We ran DFT-r2SCAN on BiPd (P63/mmc) (remark: not checked against measurements) and found that its Pd s-orbital share of the PDOS at E_F is 3 %, its percentage Pd p character of the projected density of states at the Fermi level is 2 %, its Pd d-state weight in the summed PDOS at E_F is 34 %, its Bi s-orbital share of the PDOS at E_F is 6 % and its percentage Bi p character of the projected density of states at the Fermi level is 55 %.
When Ru(10-15): cyclo[CH2CH2CH2CH2CH2CH2]* → cyclo[CH2CH2CH2CH2CH2CH]* + H* is calculated with harmonic transition-state theory on rev-vdW-DF2 (remark: this method missed its lab check on barriers), the decadic logarithm of the forward rate coefficient in s⁻¹ at 200 °C is 10.3, the decadic logarithm of the forward rate coefficient in s⁻¹ at 300 °C is 10.7, the decadic logarithm of the forward rate coefficient in s⁻¹ at 400 °C is 11.0, the log10 of the reverse rate constant in s⁻¹ at 300 °C, per site at unit coverages is 6.6 and the base-10 logarithm of the reactive sticking coefficient at 300 °C is 0.0.
We ran HSE06 ΔSCF on r2SCAN+rVV10 geometries on a Cl atom (in Cl3Ti; bonded to Ti; accepting an H bond from O; Cl-Ti 2.34 Å) of the adsorbed product of the step O-H* + TiCl4 → O-TiCl3* + HCl on hydroxylated α-Al2O3(0001) surface with 15.3 bridging OH groups per nm² (adsorbed at an areal density of 0.73/nm²) (remark: not checked against measurements; the product may have lower forms) and found that its chemical shift ΔE_b of the chlorine 2p3/2 binding energy relative to chlorine bonded to titanium in TiCl4 vapour is -4.02 eV.
Measurements on AlPdLi2 (F-43m) find a = 6.033 Å (diffraction). We ran RPBE on AlPdLi2 (F-43m) and found that its lattice parameter along the a axis is 6.170 Å.
We ran RPBE//rev-vdW-DF2 on CH3_ad → CH2_ad + H_ad on Rh(111) with a pre-existing CH3 adlayer of density 7.9 nm⁻² (supercell area of 1.01 nm²) (remark: not checked against measurements; the layer rearranges into a higher form than its reference, and a lower one may exist; the search may have missed a lower arrangement of the layer) and found that its energy of reaction with all species adsorbed separately is 0.21 eV.
We ran ωB97X-D3(BJ) on the gas-phase encounter complex of SiCl3(CH2CH2CH3) and Si(O)(OSiH3)3 leading to SiCl3(CH2CHCH3) and Si(OH)(OSiH3)3 (doublet; second reactant: a molecular model of a non-bridging oxygen, which is an Si-O radical; surface modeled: silica) and found that its C-H internuclear distance for the bond broken in going from reactants to products is 1.10 Å, its C–H Mayer BO (bond cleaved in the reaction) is 0.95, its separation of the oxygen and hydrogen atoms between which the reaction forms a bond is 2.77 Å and its Mayer bond order of the new O–H bond made by the reaction is 0.00.
When an O atom (bonded to 2 In and 2 Zn; 3.11 Å from the defect) at interstitial H (charge +1; as a hydroxyl; nearest metals Zn at 2.4 Å, Zn at 2.5 Å, In at 2.6 Å, Ga at 2.6 Å and In at 2.7 Å) in non-crystalline In–Ga–Zn oxide with [In]:[Ga]:[Zn] = 1:3:2 is calculated with DFT-r2SCAN (remark: such values missed their lab check; a learned potential made the glass), the oxygen-17 quadrupolar coupling C_Q is 1.80 MHz and the asymmetry η_Q of the quadrupole coupling tensor is 0.78.
We ran ωB97M-V//ωB97X-D3(BJ) on the gas-phase dissociative ionization e⁻ + MeN=CH2 → H2CN⁺ (rearranged) + CH3 + 2 e⁻ (parent molecule: N-methylmethanimine) and found that its thermodynamic threshold (T = 0 K) is 10.46 eV.